Calculated properties

In4Al3P7 in R3m by DFT-PBEsol -> calculated smallest direct gap 1.291 eV
RbVBr6 in C2/m, constrained to the RbVCl6 lattice by DFT-HSE06 (remark: doubtful) -> calculated smallest direct gap 1.193 eV
ordered In0.8Ga0.2As in I-4, constrained to the In4GaP5 lattice by DFT-HSE06 -> calculated smallest direct gap 1.206 eV [measured: In0.8Ga0.2As (alloy, zinc blende, F-43m): band gap = 0.55 eV (film, 77 K, photoluminescence)]
ordered Mg0.25Zn0.75Se0.5Te0.5 in Pm by DFT-HSE06 -> calculated smallest direct gap 1.845 eV
SrMn2As2 in I4/mmm, at p = 0.5 GPa by DFT-r2SCAN -> calculated smallest direct gap 0.910 eV
In6GaP7 in R3m, constrained to the In6GaAs7 lattice by DFT-HSE06 -> calculated smallest direct gap 0.719 eV
ordered BeSe0.25Te0.75 in P-4m2 by DFT-HSE06 -> calculated smallest direct gap 2.605 eV, hole mass (harmonic mean over directions) 0.303 m_e
KAgTiF6 in P312 by DD-RSH-CAM -> calculated smallest direct gap 9.011 eV
ScVO4 in Cmcm, on the lattice of AlVO4 by DFT-HSE06 -> calculated smallest direct gap 4.486 eV [measured: unstrained ScVO4 (I41/amd): optical gap = 3.49 eV (77 K, lowest band of the luminescence excitation spectrum)]
MgAl2Se4 in R-3m by HSE06+D3 -> calculated smallest direct gap 2.155 eV
ThOsH6 in R-3m by DFT-PBEsol -> calculated smallest direct gap 2.396 eV
zinc fluosilicate in Fm-3m by DFT-r2SCAN -> calculated smallest direct gap 6.942 eV
yttrium sulfofluoride in Pnma by DFT-HSE06 -> calculated smallest direct gap 4.483 eV
MgZn2SeTe2 in P3m1, constrained to the CdZn2SeTe2 lattice by HSE03 -> calculated smallest direct gap 1.470 eV
Freon 13 in Cmc21, at p = 4 GPa by DD-r2SCANH -> calculated smallest direct gap 11.80 eV
Ga2Sc3N5 in R3m by DFT-PBEsol -> calculated smallest direct gap 2.291 eV